Nb2Se5 (Cmmm) by SevenNet-l3i5 (machine-learned potential) → formation enthalpy -0.42 eV per atom
Cu1 O6 Sn5 (P4mm, tetragonal) by LDA → density of states within about 0.4 eV of the Fermi energy 0.146 states/eV per atom
Al1 Co1 (Pm-3m, cubic), using the HfCo cell parameters by r2SCAN → density of states within about 0.2 eV of the Fermi energy 1.005 states/eV per atom, average Fermi velocity 3.429 10⁵ m/s, spin polarization near EF -67.13 %, maximum spin magnetic moment on a single atom 1.363 μB
Mo6NiRh (Pm-3), -1% biaxial strain in the (110) plane by PET-OMAD-S (machine-learned potential) → mean atomic volume 14.4 A^3/atom
Bi1 Li2 Nb1 O6 (R3, rhombohedral) by PBE0@PBE → computed direct gap Eg,dir 3.600 eV
O4 Si1 Ti1 (Cmmm, orthorhombic), (001) biaxial strain, ε = -1% by rigid-ion Morse (force field) → mean atomic volume 9.3 A^3/atom
ordered KBr0.5I0.5 (P4/mmm, tetragonal), shear strain of +6.75% between the [100] and [001] directions by LDA → computed E_gap 3.16 eV
L12 TiPt3 (Pm-3m, cubic) by WC (remark: doubtful: the k-mesh, or the interpolation on it, may be too coarse) → density of states within about 0.2 eV of the Fermi energy 0.362 states/eV per atom
Co9 Nb1 Ta1 Ti1 (P4mm, tetragonal), +2% biaxial strain parallel to (001), zero out-of-plane strain by PBE → average nearest-neighbour interatomic distance 2.569 Å, d_min(Co–first shell) 2.554 Å, maximum first-shell Co–neighbour separation r_max 2.607 Å
tetragonal SrZrO3, -2% uniaxial strain parallel to [110] by MACE-MPA-0 (machine-learned potential) → mean atomic volume 14.2 A^3/atom; vs experiment: unstrained SrZrO3 (Pnma): volume 13.79 Å³/atom (diffraction)
Al2 N7 Sc4 Y1 (I4mm, tetragonal), (100) biaxial strain, ε = -2.4% by SevenNet-l3i5 (machine-learned potential) → energy difference ΔE with respect to the unstrained lattice 15.77 meV atom⁻¹, mean in-plane normal stress in the tension-positive convention -9.847 GPa
O6 Pb2 Ti1 Zr1 (Pmm2, orthorhombic) by r2SCAN (remark: without LO-TO splitting) → highest phonon wavenumber at q = 0 (without LO–TO splitting) 729 cm^-1
ordered MgS0.5Se0.5 (P-4m2, tetragonal) by PBE → lowest optical phonon frequency at Γ (imaginary shown as negative) 102.8 cm^-1, ⟨ε∞⟩ 4.344, long-wavelength refractive index n∞ averaged over polarisation directions 2.084, extraordinary minus ordinary refractive index 0.002
Mo1 S4 V1 (P-6m2, hexagonal), (0001) biaxial strain, ε = -1.2% by PBE+D3(BJ) → total magnetic moment per atom 0.12 Bohr magnetons per atom
Ba1 Bi2 Re1 (I-4m2, tetragonal) by r2SCAN (remark: doubtful: it includes the strain energy of another functional's geometry) → formation enthalpy 0.02 eV per atom
Mn3 O7 Sc1 Sr2 (Pmmm, orthorhombic) by r2SCAN → maximum spin magnetic moment on a single atom 4.070 μB
ordered TaSe1.5Te0.5 (P3m1, trigonal) by PBE+D3(BJ) → cell length a 3.486 Å, lattice parameter c 25.07 Å, calculated density 9.142 g/cm^3, average nearest-neighbour interatomic distance 2.628 Å
MnFe2Ni3 (P2/m) by PBEsol → cell length a 4.318 Å, lattice constant b 2.463 Å, lattice parameter c 6.081 Å, calculated density 8.801 g/cm^3, average nearest-neighbour interatomic distance 2.449 Å, conventional-cell β 90.62 degrees
C3 Mo1 Nb2 Ta1 (R3m, rhombohedral) by MACE-MPA-0 (machine-learned potential) → mean atomic volume 12.1 A^3/atom
Ca6 Ge1 O2 Sn1 (P4/mmm, tetragonal) by PBE+D3(BJ) (remark: doubtful) → second-order elastic constant C44 53.58 GPa, VRH Poisson's ratio 0.178, vL (polycrystal) 5.942 km/s, shear sound speed (polycrystalline) 3.718 km/s, Debye temperature from elastic constants 441.0 K
Li2SeP (R-3m), on the lattice of Ag2SeP by PBEsol → average nearest-neighbour interatomic distance 2.593 Å, average distance from the Li site to its 6 nearest neighbors 2.641 Å
S1 Se1 Ti1, free-standing 2D crystal, in-plane uniaxial ε = -2.4%, ⊥ shortest lattice translation by revPBE → density of states within about 0.2 eV of the Fermi energy 0.175 states/eV per atom, energy difference ΔE with respect to the unstrained lattice 4.383 meV atom⁻¹, 2D uniaxial stress σ (positive in tension) -1.655 N/m
sulvanite-type Cu3TaSe4 (P-43m), +1.6% uniaxial strain along [111] by r2SCAN+D3(BJ) → lowest optical phonon frequency at Γ (imaginary shown as negative) 74.10 cm^-1, ⟨ε∞⟩ 6.772, long-wavelength refractive index n∞ averaged over polarisation directions 2.602, extraordinary minus ordinary refractive index 0.016
ordered Hf0.5Ti0.5O2 (C2/m, monoclinic), -1.5% uniaxial strain parallel to [010] by SevenNet-0 (machine-learned potential) → energy difference ΔE with respect to the unstrained lattice 2.006 meV atom⁻¹, uniaxial stress (tension positive) -3.278 GPa